Compound  Symmetry  System  Method  Remark  Result  measured
K2ThF6  P-62m  -  DFT-r2SCAN  -  lowest optical phonon at the zone centre (negative if imaginary) 68.11 cm⁻¹; mean electronic relative permittivity 2.259; long-wavelength refractive index (mean over directions) 1.503; birefringence (extraordinary less ordinary index) 0.036  K2ThF6 (phase not stated): refractive index = 1.488 (at 589 nm, middle principal value)
GaAlN$_2$  No. 26  -  MACE-MPA-0 (machine-learned potential)  -  volume 11.2 Å³/atom  -
ZrNiSi$_4$  No. 13  -  DFT-PBEsol  -  mean distance from the Zr site to its 10 nearest neighbours 2.872 Å  -
Li$_2$Pt$_7$Pd$_7$  No. 8  (010) plane strained biaxially by -0.8%  AM05  -  density of states within about 0.4 eV of the Fermi level 1.078 states/eV per atom  -
Pb2TiSnO6  Pmm2  +0.75% biaxial strain in the (100) plane  MACE-MPA-0 (machine-learned potential)  -  volume 13.9 Å³/atom  -
Se$_5$S  No. 1  uniaxially strained by +1% along [001]  r2SCAN+D3(BJ)  doubtful  hole mass (harmonic mean over directions) 0.480 m_e  -
Zr$_4$S$_5$Se$_3$  -  sheet, +3.2% in-plane biaxial strain  HSE06@PBE  -  ionization energy 6.64 eV  -
GaS  -  sheet  PBE+D3(BJ)  -  ionization energy 6.26 eV  -
TiSnSe4  -  sheet, on the lattice of HfSnSe4  DFT (LDA)  -  mean distance to the nearest neighbour 2.581 Å; height between the outermost atoms 3.047 Å; mean distance from the Ti site to its 6 nearest neighbours 2.560 Å  -
SnSi$_5$C$_6$  No. 5  at a pressure of 10 GPa  DFT-r2SCAN  -  hole mass (harmonic mean over directions) 0.535 m_e  -
Si2GeSn  Cm  -1% uniaxial strain along [100]  MACE-MPA-0 (machine-learned potential)  -  energy relative to the unstrained cell 0.468 meV/atom; uniaxial stress, positive in tension -0.614 GPa  -
WPt  No. 51  -  DFT (LDA)  -  volume 14.8 Å³/atom  -
TaWO$_4$  No. 113  +3% [100] uniaxial strain, lateral dimensions fixed  DFT-r2SCAN  -  mean distance to the nearest neighbour 2.023 Å; shortest distance from O to its first shell of neighbours 1.970 Å; longest distance from O to its first shell of neighbours 2.123 Å  -
Ge$_3$ZrHf$_2$O$_9$  No. 123  -  DFT-PBE  doubtful  mean electron mass 0.28 m_e  -
Si$_2$As$_2$O  No. 36  using the Si$_2$P$_2$O cell parameters  DFT-PBE  -  calculated band gap 0.70 eV  -
TiTaWCo9  P3m1  +1.2% uniaxial strain along [0001]  DFT-PBEsol  -  density of states within about 0.4 eV of the Fermi level 1.085 states/eV per atom; energy relative to the unstrained cell 2.284 meV/atom; uniaxial stress, positive in tension 5.577 GPa  -
Ga$_3$NP$_2$  No. 156  -  DFT-r2SCAN  -  lowest optical phonon at the zone centre (negative if imaginary) 76.29 cm⁻¹  -
Hf$_2$CoNi$_3$Si$_4$  No. 21  (001) plane strained biaxially by +1.5%  RPBE  -  net moment 0.09 μB/atom  -
MgHgZnTe3  Imm2  -  DFT (LDA)  -  hole mass (harmonic mean over directions) 0.152 m_e  -
matlockite (PbFCl)  No. 129  -  PBE0  -  calculated smallest direct gap 5.283 eV  band gap = 5.2 eV (single crystal, reflection spectroscopy)
TiMoSi  P3m1  -  TPSS  -  volume 15.7 Å³/atom  -
AlGa$_3$B$_4$N$_4$P$_4$  No. 187  -  PBE+D3(BJ)  -  lattice constant a 6.377 Å; lattice constant c 6.663 Å; density 3.250 g/cm³; mean distance to the nearest neighbour 1.834 Å; shortest distance from Ga to its first shell of neighbours 1.850 Å; longest distance from Ga to its first shell of neighbours 1.854 Å  -
Ti$_2$CN  No. 166  -  DFT-r2SCAN  -  density of states within about 0.2 eV of the Fermi level 0.319 states/eV per atom; mean Fermi velocity 6.245 10⁵ m/s  -
Zr$_2$Fe$_3$Ge  No. 194  -  SevenNet-0 (machine-learned potential)  -  volume 15.0 Å³/atom  -
TlO$_4$Cl  No. 216  (110) plane strained biaxially by +2.25%  SevenNet-l3i5 (machine-learned potential)  -  energy relative to the unstrained cell 1.154 meV/atom; mean in-plane stress, positive in tension 0.404 GPa  -
CuTlF$_4$  No. 166  -  SevenNet-l3i5 (machine-learned potential)  -  lowest optical phonon at the zone centre (negative if imaginary) -83.55 cm⁻¹  -
NaCl-type InSe  -  -  DFT-PBEsol  -  volume 24.5 Å³/atom  -
1T-NbSe2  P-3m1  -3% biaxial strain in the (0001) plane  rev-vdW-DF2  without LO-TO splitting  top optical phonon 313 cm-1  -
ScLiZr$_2$O$_6$  No. 121  -  optB88-vdW  doubtful: it includes the strain energy of another functional's geometry  energy of formation -3.36 eV/atom  -
InBPSb  No. 25  -  PBE+D3(BJ)  -  density of states within about 0.2 eV of the Fermi level 0.472 states/eV per atom; mean Fermi velocity 6.390 10⁵ m/s  -
InGaPSb  No. 25  (001) plane strained biaxially by -1.6%  DFT-PBE  without LO-TO splitting  top optical phonon 296 cm-1  -
cristobalite-type BAsO4  I-4  -  DFT-PBEsol  -  lattice constant a 4.523 Å; lattice constant c 6.809 Å; density 3.569 g/cm³; mean distance to the nearest neighbour 1.513 Å; shortest distance from B to its first shell of neighbours 1.473 Å; longest distance from B to its first shell of neighbours 1.473 Å  a = 4.459, c = 6.796 Å (tetragonal), density = 3.64 g/cm³